## TiSi2O6 (space group C2)
PBE results
remark: doubtful
electron effective mass: 5.12 electron masses

## Pb$_{2}$ScNbO$_{6}$ (space group #123)
GW (G0W0@PBE) results
calculated band gap: 2.34 eV
measured: Pb2ScNbO6 (alloy, Pm-3m): band gap = 3.2 eV (optical absorption edge)

## LaSb$_{2}$FeO$_{6}$ (space group #146), under 7.5 GPa pressure
PBEsol results
volume: 13.0 Å³ per atom

## beta-Li3N (space group P63/mmc)
HSE06@PBE results
calculated band gap: 2.33 eV
measured: Li3N (P6/mmm): band gap = 2.2 eV (300 K)

## K3SI (space group R3)
PET-MAD-S 1.6 (machine-learned potential) results
bulk modulus: 13 GPa

## BaSnTi$_{2}$O$_{6}$ (space group #25)
PBE results
density: 4.892 g/cm³
mean distance to the nearest neighbour: 1.995 Å
lattice constant a: 3.871 Å
lattice constant b: 7.627 Å
lattice constant c: 5.148 Å
mean distance from the Sn site to its 12 nearest neighbours: 2.947 Å

## GeSi$_{2}$N$_{4}$ (space group #6), under biaxial strain of -1.5% in the (100) plane
PBEsol results
remark: doubtful
hole mass (harmonic mean over directions): 7.888 m_e

## MoS$_{2}$, free-standing 2D crystal
PBEsol results
electron effective mass: 0.44 electron masses

## Al$_{2}$O$_{3}$ (space group #160)
rigid-ion Morse (force field) results
energy relative to the Pna21 structure: 105.1 meV/atom

## KCdI$_{2}$Br (space group #123)
AM05 results
volume: 38.6 Å³ per atom

## WRu2 (space group Fd-3m), on the lattice of TaRu2
PBE results
mean distance to the nearest neighbour: 2.693 Å
mean distance from the W site to its 16 nearest neighbours: 3.019 Å

## LaY5Ta2O14 (space group C2/m)
PBEsol results
electron effective mass: 1.87 electron masses

## ordered Mg$_{0.25}$Cd$_{0.5}$Zn$_{0.25}$O (space group #6)
PBEsol results
formation energy: -1.55 eV per atom

## ScInSe$_{3}$ (space group #119), under biaxial strain of -3% in the (001) plane
PBEsol results
lattice constant a: 3.754 Å
lattice constant c: 17.49 Å
density: 5.346 g/cm³
mean distance to the nearest neighbour: 2.582 Å
shortest distance from In to its first shell of neighbours: 2.534 Å
longest distance from In to its first shell of neighbours: 2.534 Å

## Li$_{2}$MnF$_{6}$ (space group #136)
PBEsol results
formation energy: -2.68 eV per atom

## wurtzite BeO, under biaxial strain of +1.6% in the (10$\bar{1}$0) plane
revPBE+D3(BJ) results
remark: doubtful; without LO-TO splitting
highest zone-center phonon: 975 cm⁻¹
measured: unstrained BeO (bromellite, P63mc): highest zone-centre phonon = 1097 cm⁻¹ (Raman)

## BaTi$_{3}$O$_{6}$ (space group #123)
RPBE results
magnetic moment: 0.18 μB per atom

## ZrCoAs (space group #111)
r²SCAN results
volume: 17.0 Å³ per atom

## wurtzite MgTe, under biaxial strain of +0.5% in the (0001) plane
r²SCAN results
volume: 33.9 Å³ per atom
measured: unstrained MgTe (P63mc): volume = 33.00 Å³/atom (diffraction)

## MnFeNi$_{6}$ (space group #123), under biaxial strain of -2% in the (001) plane
PBEsol results
lattice constant a: 3.429 Å
lattice constant c: 7.157 Å
density: 9.136 g/cm³
mean distance to the nearest neighbour: 2.425 Å
shortest distance from Ni to its first shell of neighbours: 2.425 Å
longest distance from Ni to its first shell of neighbours: 2.496 Å

## LiMnPO$_{4}$ (space group #82)
PW91 results
largest spin moment on one atom: 4.558 μB
energy relative to the Pnma structure: 34.01 meV/atom
measured: LiMnPO4 (Pnma): ordered moment = 4.29 μB (for Mn)

## Sn$_{3}$Ge$_{2}$Si (space group #156)
MACE-MPA-0 (machine-learned potential) results
bulk modulus: 59 GPa

## rock-salt YSe (space group Fm-3m)
r²SCAN results
volume: 23.9 Å³ per atom
measured: volume = 23.19 Å³/atom (diffraction)

## Pt$_{2}$SnTe$_{6}$ (space group #164), ε_[1$\bar{1}$00] = -3%, uniaxial
PBE+D3(BJ) results
density of states within about 0.2 eV of the Fermi level: 0.460 states/eV per atom
energy relative to the unstrained cell: 5.377 meV/atom
uniaxial stress, positive in tension: -2.091 GPa